Simulation summary

InScSi₂O₇ (#5) by r2SCAN -> hole effective mass (harmonic mean over directions) 2.268 m_0
Ge₃Si₃N₈ (#9) by PBE -> formation energy from the elements -0.5 eV atom⁻¹
Al₈As₇Sb (#6), Al_{As} (q = 0) (site 6 of 7), relative to the pure elements, supercell of 32 atoms by SevenNet-0 (machine-learned potential) -> energy of formation 2.3 eV
Cd2ZnCl6 (C2/m), sheet, 2 layers by PBE+D3(BJ) -> ionisation energy 7.9 eV
WNbS₂Se₂ (#187), Se_{W} (q = 0), relative to the pure elements, supercell of 24 atoms by PET-OMat-S (machine-learned potential) (remark: doubtful: it includes the strain energy of another functional's geometry) -> energy of formation 5.3 eV
WTaS₄ (#187), P_{S} (next to 3 Ta), biaxial ε∥ = +1% on (0001), 25% P by TPSS (remark: doubtful: the average over energy may be far from the value at the Fermi level itself, and can even change the other way) -> D(E) averaged from about 0.4 eV below to about 0.4 eV above EF 0.407 states/eV per atom
wurtzite zinc(II) sulfide (11-20) surface, 7.7 Å slab by CHGNet 0.3.0 (machine-learned potential) -> surface energy γ 0.4 J m-2
TaNbC₂ (110) surface (#123), 11.2 Å slab by PET-MAD-S 1.6 (machine-learned potential) -> surface energy γ 1.5 J m-2
Ga₃In₂As₅ (11-20) surface (#160), 8.4 Å slab by PBE -> electron affinity (EA) 4.0 eV
calcite-type indium(III) borate by GW (G0W0 from PBE) -> theoretical energy band gap 4.5 eV; vs measured: band gap = 5.4 eV (powder)
FeCo (110) surface (#67), 9.1 Å slab by MEAM (force field) (remark: doubtful: this method may have relaxed the cell to another structure than the given one) -> surface energy γ 2.1 J m-2
WThB₄ (#65), Mn_{W}, on 1 of 4 sublattice sites by r2SCAN+rVV10 -> D(E) averaged from about 0.4 eV below to about 0.4 eV above EF 0.262 states/eV per atom, spin polarisation in the vicinity of the Fermi level 24.16 %, cell spin magnetic moment 3.146 μ_B, largest atomic spin magnetic moment 3.140 μ_B
AlIn₂P₂Sb (#119) by r2SCAN+rVV10 -> theoretical maximum gap around the Fermi energy 0.773 eV, theoretical occupied-unoccupied gap 0.773 eV
Ti₄ZrN₅ (#12) by PBEsol -> D(E) averaged from about 0.2 eV below to about 0.2 eV above EF 0.405 states/eV per atom
SnSiO₄ (010) surface (#7), 5.3 Å slab by HSE06@PBE -> electron affinity (EA) 5.1 eV
GaAlP₂ (#115) by GFN1-xTB (tight binding) -> alloy formation enthalpy from the F-43m parent compounds AlP and GaP -46.26 meV per atom
GeBi₂Se₂Te₂ (10-11) surface (#166), 3.6 Å slab by optB88-vdW -> surface energy γ 0.4 J m-2
Mg₂CaSb₂ (10-11) surface (#164), 14.2 Å slab by PBEsol -> surface energy γ 0.8 J m-2
Ti₃WC₄ (11-20) surface (#166), 4.6 Å slab by PET-MAD-S 1.6 (machine-learned potential) -> surface energy γ 3.8 J m-2
CuAl₂ (#164), Sn_{Al}, biaxially strained by +2% in the (0001) plane ({111} in cubic notation), substituted fraction 1/18 by r2SCAN -> D(E) averaged from about 0.4 eV below to about 0.4 eV above EF 0.262 states/eV per atom
cobalt metal (#225), Coᵢ (q = 0), relative to the pure elements, supercell of 27 atoms by MEAM (force field) -> energy of formation 4.3 eV
rock-salt CdS (Fm-3m), (110) surface, 5.7 Å film by PBE -> work function φ 4.9 eV; vs measured: CdS (P63mc): work function = 4.7 eV
Cd2SeTe (P3m1), (11-20) surface, 8.9 Å film by PBEsol -> electron affinity (EA) 4.1 eV
ZrCe₃O₈ (#221) by PBEsol -> polycrystalline shear wave velocity 3.453 km/s, Debye temperature derived from elastic moduli 495.8 K
perovskite AlTi₃C, C_{Al} (q = 0), calculated in a cell of 35 atoms by LDA -> D(E) averaged from about 0.4 eV below to about 0.4 eV above EF 0.665 states/eV per atom
SnPbS₂ (010) surface (#38), 10.2 Å slab by rVV10 -> ionisation energy 5.0 eV
Ge4Si3C (Cm), (010) surface, 7.5 Å film by LDA (remark: doubtful: it includes the strain energy of another functional's geometry) -> surface energy γ 1.1 J m-2
NiFeBeSi, (110)-oriented slab, ~8 Å thick by PBE (remark: doubtful) -> work function φ 5.0 eV
NiAs-type TiAs (P63/mmc), (11-20) surface, 9.0 Å film by LDA -> work function φ 4.4 eV
RbYCdN2 (P222) by optB88-vdW -> formation energy from the elements -0.6 eV atom⁻¹
CdMgSTe (11-20) surface (#156), 6.5 Å slab by PBEsol -> theoretical energy band gap 2.0 eV
iron dichloride (#166), atomically thin sheet, 3-layer by LDA (VWN) -> D(E) averaged from about 0.2 eV below to about 0.2 eV above EF 0.829 states/eV per atom, spin polarisation in the vicinity of the Fermi level -100 %, largest atomic spin magnetic moment 3.491 μ_B